DFT results

HSE06 gives strontium pyrotantalate in No. 63 a calculated band gap of 4.50 eV. In experiments on Sr2Ta2O7 (Cmcm), the band gap is 4.6 eV.
r²SCAN predicts that AlInPd2 (102) in No. 123 has a surface energy of 1.10 J/m2.